DFT results

r²SCAN+D3(BJ) run on ordered K0.5Na0.5CsSe [P4mm, No. 99] finished: theoretical min. direct gap = 2.077 eV
PBE0 run on stannite Cu2CdGeTe4 finished: theoretical electronic band gap = 1.27 eV
SevenNet-0+D3(BJ) (machine-learned potential) run on SiSSe [C2/m, No. 12] finished: volume per atom = 25.2 Å³/atom
PET-OMAD-S (machine-learned potential) run on cadmium tin arsenide (CdSnAs2) [P-4m2, No. 115] finished: elastic constant C44 = 31.95 GPa, ν (Hill average) = 0.316, longitudinal acoustic velocity (polycrystalline average) = 3.833 km/s, polycrystalline transverse sound velocity = 1.988 km/s, θD from elastic constants = 218.2 K; vs experiment: CdSnAs2 (I-42d): transverse speed of sound 2.06 km/s, Debye temperature 234 K (from lattice thermal conductivity and specific heat near 4 K)
BLYP run on L10 CoPt [P4/mmm], +2.4% uniaxial strain along [110], other dimensions held finished: near-Fermi-level density of states (DOS, window half-width ≈ 0.2 eV) = 1.175 states/eV per atom, average Fermi velocity = 3.659 10⁵ m/s, spin polarisation in the vicinity of the Fermi level = -67.32 %, largest on-site spin moment = 1.979 μB; vs experiment: CoPt (P4/mmm): ordered moment 1.7 μB (for Co, on a powder)
PBEsol run on La3GaIn2 [P4/mmm] finished: near-Fermi-level density of states (DOS, window half-width ≈ 0.4 eV) = 0.741 states/eV per atom, maximum zone-centre vibrational frequency of the computational cell = 160.6 cm⁻¹
r2SCAN run on Al4AsSbBi2 [P2/m] finished: ΔHf = 0.06 eV per atom
GAM run on Hf-Rh-Ni-Cu compound HfRhNiCu [Pmmm, No. 47], -1.6% (001) biaxial strain finished: near-Fermi-level density of states (DOS, window half-width ≈ 0.2 eV) = 0.307 states/eV per atom, average Fermi velocity = 2.869 10⁵ m/s, strain energy per atom = 6.923 meV per atom, mean in-plane stress (negative in compression) = -4.772 GPa
LDA run on beta-ZrSi [Cmcm, No. 63] finished: volume per atom = 17.0 Å³/atom; vs experiment: volume 17.49 Å³/atom (diffraction)
HSE12s run on ZrTi3B2S2 [P3m1] finished: theoretical electronic band gap = 0.00 eV
PET-MAD-S 1.6 (machine-learned potential) run on scandium indium oxide (ScInO3) [R-3, No. 148] finished: GH = 78.00 GPa, E_VRH = 204.9 GPa, elastic constant C11 = 310.1 GPa, elastic constant C12 = 159.4 GPa, elastic constant C13 = 119.8 GPa, elastic constant C33 = 250.3 GPa
PBEsol run on strontium gold arsenide (Sr2AuAs) [R3m, No. 160] finished: frequency of the lowest Γ-point optical mode (negative values denote imaginary frequencies) = 56.38 cm⁻¹
HSE06 run on strontium silver phosphide (SrAg4P2) [R-3m, No. 166] finished: elastic constant C33 = 99.32 GPa, elastic constant C44 = 23.92 GPa, ν (Hill average) = 0.329, longitudinal acoustic velocity (polycrystalline average) = 3.880 km/s, polycrystalline transverse sound velocity = 1.960 km/s, θD from elastic constants = 241.0 K
LDA run on Fe-Sn-Al compound Fe3SnAl2 [P4/mmm, No. 123] finished: near-Fermi-level density of states (DOS, window half-width ≈ 0.2 eV) = 0.961 states/eV per atom, spin polarisation in the vicinity of the Fermi level = -45.03 %, largest on-site spin moment = 0.633 μB
r²SCAN+rVV10 run on Ba3ZrSnPbO9 [P3m1, No. 156] finished: theoretical electronic band gap = 2.33 eV
BEEF-vdW run on SeS2 [C2, No. 5], +0.5% uniaxial deformation along [010] (remark: doubtful: it relaxed to a cell whose proportions differ from the given one's by over 8%) finished: theoretical electronic band gap = 2.05 eV